DFT results

| compound | space group | case | functional | remark | computed VBM–CBM gap [eV] | experiment |
|---|---|---|---|---|---|---|
| AgAs2CoSr | P4/nmm | - | DFT-PBE | - | 0.0 | - |
| BiS3Sb | R3m | two-dimensional structure, 1 ML | hybrid DFT (HSE06) | - | 1.4 | - |
| GaSbSe2Te | R3m | two-dimensional structure, thickness of 3 layers | optB88-vdW | - | 0.0 | - |
| monoclinic HfO2 (010) | - | 10.4 Å thick | HSE06@PBE | - | 3.3 | bulk HfO2 (monoclinic, P21/c): band gap = 5.8 eV |
| Ag2CoCu (110) | P4mm | 3.8 Å thick | DFT-PBEsol | - | 0.0 | - |
| FeSi-type RuSi | P2_13 | - | hybrid DFT (HSE06) | doubtful: the step to a band edge, which was taken from another method's bands, may not hold here | 0.7 | band gap = 0.31 eV (activated resistivity) |
| WGeSi | - | (010) film, about 8 Å thick ({001} on the underlying tetragonal axes), with Pt for the outermost Ge | DFT (LDA) | - | 0.0 | - |
| MnAl12 | Im-3 | - | WC | - | 0.0 | - |
| rhombohedral BN | - | two-dimensional structure, thickness of 4 layers | non-SCC DFTB+LJ (tight binding) | - | 3.9 | BN (R3m): optical gap = 6.15 eV (film, 1 layer, 4 K, deep-UV reflectance contrast) |
| In3S2Sb3SeTe6 | - | two-dimensional structure | hybrid DFT (HSE06) | - | 1.0 | - |
| Cd2Cl3I5Mg2 | - | two-dimensional structure | PW91 | - | 2.2 | - |
| CsCl-type AlPd (110) | - | 8.6 Å thick | DFT-PBE | - | 0.0 | - |
| MoSeTe | P3m1 | sheet, 1 layer | rev-vdW-DF2 | - | 1.3 | - |
| wurtzite CdTe (10-10) | - | 11.8 Å thick | HSE06@PBE | - | 2.0 | CdTe (P63mc): band gap = 1.47 eV (film, UV-Vis absorption) |
| GeO8Zr3 | I-42m | - | PBEsol0 | - | 6.4 | - |
| NaCl-type ScSe (001) | - | 5.4 Å thick | DFT-PBE | - | 0.0 | - |
| ilmenite-type MgSnO3 | R-3 | (0001) surface, 18.6 Å film | DFT-PBE | - | 3.1 | MgSnO3 (phase not stated): optical gap = 3.38 eV (film, direct allowed, spray-deposited from 1:1 Mg:Sn solution, annealed at 500 C, Tauc plot) |
| ordered In0.5Ga0.5Se | - | two-dimensional structure | hybrid DFT (HSE06) | - | 2.6 | - |
| Mn3Fe2Pt3Ni4 | Pm | - | DFT-PBEsol | not the ground state | 0.0 | - |
| CdS3SeZn3 | Amm2 | - | r²SCANh | - | 2.1 | - |
| ordered In0.5Al0.5N | P3m1 | - | DFT (LDA) | - | 1.1 | In0.5Al0.5N (alloy, wurtzite, P63mc): optical gap = 2.56 eV (film, sputtered on sapphire, degenerate n-type 10^20-10^21 cm-3, Burstein-Moss shifted) |
| CdMgMo2O8 | P2 | - | DFT (r2SCAN) | - | 2.8 | - |
| OS2Sb2 | C2/m | - | HSE06@PBE | - | 1.9 | - |
| 1T-HfSe2 | P-3m1 | sheet, 2 layers | PBE+D3(BJ) | - | 0.4 | bulk HfSe2 (P-3m1): band gap = 1.24 eV (300 K, transmittance and thermoreflectance) |